Computed values

| Compound | Space group | Functional | Result | experimental value |
|---|---|---|---|---|
| AlAsBN | P3m1 | DFT-LDA | elastic tensor component C13 49.89 GPa; elastic tensor component C33 358.0 GPa; elastic tensor component C44 73.10 GPa; ν_H 0.217; longitudinal sound velocity v_l (polycrystalline) 8.285 km/s; transverse elastic wave velocity in the polycrystal 4.980 km/s | - |
| KPSn | P6₃mc | DFT (r2SCAN) | elastic tensor component C13 15.90 GPa; elastic tensor component C33 48.93 GPa; elastic tensor component C44 18.21 GPa; ν_H 0.230; longitudinal sound velocity v_l (polycrystalline) 4.133 km/s; transverse elastic wave velocity in the polycrystal 2.446 km/s | - |
| TiWC2 | P4/mmm | revPBE | elastic tensor component C13 114.2 GPa; elastic tensor component C33 728.8 GPa; elastic tensor component C44 185.6 GPa; ν_H 0.217; longitudinal sound velocity v_l (polycrystalline) 7.631 km/s; transverse elastic wave velocity in the polycrystal 4.588 km/s | - |
| Ga₂P₃Tl | I4̄m2 | DFT (PBE) | elastic tensor component C13 46.41 GPa; elastic tensor component C33 102.6 GPa; elastic tensor component C44 50.03 GPa; ν_H 0.247; longitudinal sound velocity v_l (polycrystalline) 4.744 km/s; transverse elastic wave velocity in the polycrystal 2.751 km/s | - |
| trimagnesium diphosphide | P3̄m1 | DFT (PBEsol) | elastic tensor component C13 32.81 GPa; elastic tensor component C33 103.2 GPa; elastic tensor component C44 32.99 GPa; ν_H 0.296; longitudinal sound velocity v_l (polycrystalline) 6.672 km/s; transverse elastic wave velocity in the polycrystal 3.590 km/s | - |
| CdHgI₄ | P4̄m2 | DFT-LDA | elastic tensor component C13 13.36 GPa; elastic tensor component C33 18.51 GPa; elastic tensor component C44 8.55 GPa | - |
| La2PbSnO6 | R-3 | DFT-LDA | elastic tensor component C13 44.13 GPa; elastic tensor component C33 123.0 GPa; elastic tensor component C44 32.53 GPa; ν_H 0.315; longitudinal sound velocity v_l (polycrystalline) 4.515 km/s; transverse elastic wave velocity in the polycrystal 2.345 km/s | - |
| BiCsMg | P4/nmm | DFT (PBEsol) | elastic tensor component C13 10.03 GPa; elastic tensor component C33 23.14 GPa; elastic tensor component C44 7.09 GPa; ν_H 0.236; longitudinal sound velocity v_l (polycrystalline) 2.430 km/s; transverse elastic wave velocity in the polycrystal 1.429 km/s | - |
| CsH₂Rb | P4/mmm | DFT (PBE) | elastic tensor component C13 4.15 GPa; elastic tensor component C33 21.98 GPa; elastic tensor component C44 6.56 GPa; ν_H 0.203; longitudinal sound velocity v_l (polycrystalline) 2.594 km/s; transverse elastic wave velocity in the polycrystal 1.584 km/s | - |
| CaMg₂Sb₂ | P3̄m1 | RPBE | elastic tensor component C13 18.75 GPa; elastic tensor component C33 63.52 GPa; elastic tensor component C44 24.88 GPa; ν_H 0.229; longitudinal sound velocity v_l (polycrystalline) 4.393 km/s; transverse elastic wave velocity in the polycrystal 2.606 km/s | longitudinal speed of sound = 4.33 km/s (polycrystal), transverse speed of sound = 2.716 km/s (polycrystal) |
| CoFe₆Pt | P4/mmm | DFT (PBEsol) | elastic tensor component C13 187.8 GPa; elastic tensor component C33 284.7 GPa; elastic tensor component C44 133.0 GPa; maximum atom-resolved spin moment 2.692 μ_B; ν_H 0.317; longitudinal sound velocity v_l (polycrystalline) 5.691 km/s | - |
| STe₂Zn₃ | P3m1 | DFT (PBE) | elastic tensor component C13 28.27 GPa; elastic tensor component C33 95.30 GPa; elastic tensor component C44 21.00 GPa; ν_H 0.292; longitudinal sound velocity v_l (polycrystalline) 3.999 km/s; transverse elastic wave velocity in the polycrystal 2.168 km/s | - |
| 2H-WSe2 | P63/mmc | GFN1-xTB (tight binding) | elastic tensor component C13 11.90 GPa; elastic tensor component C33 77.22 GPa; elastic tensor component C44 17.50 GPa; ν_H 0.207 | WSe2 (2H, P63/mmc): C33 = 52.1 GPa (few layers, 300 K, Raman spectroscopy with linear chain analysis), C44 = 18.6 GPa (few layers, 300 K, Raman spectroscopy with linear chain analysis) |
| O₉Pb₃Ti₂Zr | P3̄m1 | DFT (PBE) | elastic tensor component C13 60.45 GPa; elastic tensor component C33 195.3 GPa; elastic tensor component C44 68.06 GPa | - |
| Mg₃S₂Te | P3m1 | DFT-LDA | elastic tensor component C13 34.63 GPa; elastic tensor component C33 86.12 GPa; elastic tensor component C44 11.99 GPa; ν_H 0.361; longitudinal sound velocity v_l (polycrystalline) 4.975 km/s; transverse elastic wave velocity in the polycrystal 2.321 km/s | - |
| LISe | P4̄m2 | DFT (PBEsol) | elastic tensor component C13 28.02 GPa; elastic tensor component C33 42.21 GPa; elastic tensor component C44 15.60 GPa; ν_H 0.334; longitudinal sound velocity v_l (polycrystalline) 3.459 km/s; transverse elastic wave velocity in the polycrystal 1.728 km/s | - |